Calculated properties

r2SCAN predicts that Ti2PdAl3 in R-3m (on the lattice of Zr2PdAl3) has a net moment of 0.42 μB/atom.
LAK gives FeNiP in No. 129 (remark: doubtful) a net moment of 0.44 μB/atom.
As measured, unstrained Mn2CoIn (F-43m) has a saturation moment per atom of 0.475 μB (polycrystal, 5 K, SQUID). LDA predicts that Mn2CoIn in F-43m (-1% biaxial strain in the (111) plane) (remark: not the ground state) has a net moment of 1.92 μB/atom.
r²SCAN+SOC gives CsCl-type TiCo a net moment of 0.44 μB/atom.
LDA predicts that LaCoNiP2 in I-4m2 has a net moment of 0.10 μB/atom.
r2SCAN gives FePt2Ni in No. 123 ((001) plane strained biaxially by +0.5%) a net moment of 1.29 μB/atom.
AM05 predicts that Fe3GaSi2 in No. 191 ((0001) plane strained biaxially by -1.6%) has a net moment of 0.00 μB/atom.
BEEF-vdW predicts that ordered Ni4Sn0.5Ge0.5 in No. 12 (in the Pd8SnGe lattice) has a net moment of 0.21 μB/atom.
r²SCAN+rVV10 predicts that wurtzite MnTe (remark: not the ground state) has a net moment of 2.50 μB/atom.
r2SCAN gives LaY5Mo2O12 in No. 1 a net moment of 0.30 μB/atom.
PBEsol+SOC gives FeGa in No. 63 (remark: not the ground state) a net moment of 0.95 μB/atom.
LDA gives Ta4TiCN4 in No. 156 a net moment of 0.00 μB/atom.
LAK gives MnPd2Pb in Fm-3m a net moment of 1.12 μB/atom.
PBEsol+SOC gives MnAlO3 in No. 148 (remark: not the ground state) a net moment of 0.80 μB/atom.
Experimentally, Mn2CoGa (F-43m) has a saturation moment per atom of 0.525 μB (5 K, magnetometry). LAK predicts that Mn2CoGa in No. 216 has a net moment of 1.99 μB/atom.
r2SCAN gives Mg3CoMn6O16 in No. 156 (remark: not the ground state) a net moment of 0.81 μB/atom.
rVV10+SOC predicts that VSe2 in No. 166 (in the TaSe2 lattice) has a net moment of 0.34 μB/atom.
Experiment gives unstrained EuC2 (C2/c) a saturation moment per atom of 2.233 μB (ceramic, 2.5 K, vibrating sample magnetometry up to 14 T). HSE12 gives EuC2 in I4/mmm (+3% biaxial strain in the (001) plane) a net moment of 2.33 μB/atom.
HSE06 predicts that FeRu2Al in No. 166 has a net moment of 0.00 μB/atom.
PBEsol predicts that Sr2Mn2OTe2F2 in I4/mmm (on the lattice of Sr2Mn2OSe2F2) has a net moment of 0.00 μB/atom.
LDA predicts that FeVF6 in No. 225 (remark: not the ground state; doubtful: the cells may be in different spin or electronic states, so their differences needn't come from the stated change) has a net moment of 0.73 μB/atom.
r2SCAN predicts that Ag2CrInO4 in No. 12 (remark: not the ground state) has a net moment of 0.00 μB/atom.
PBEsol gives FeCo5 in P-62m a net moment of 1.70 μB/atom.
HSE06 gives Sc2CrN3 in No. 139 (in the Sc2TiN3 lattice) a net moment of 0.50 μB/atom.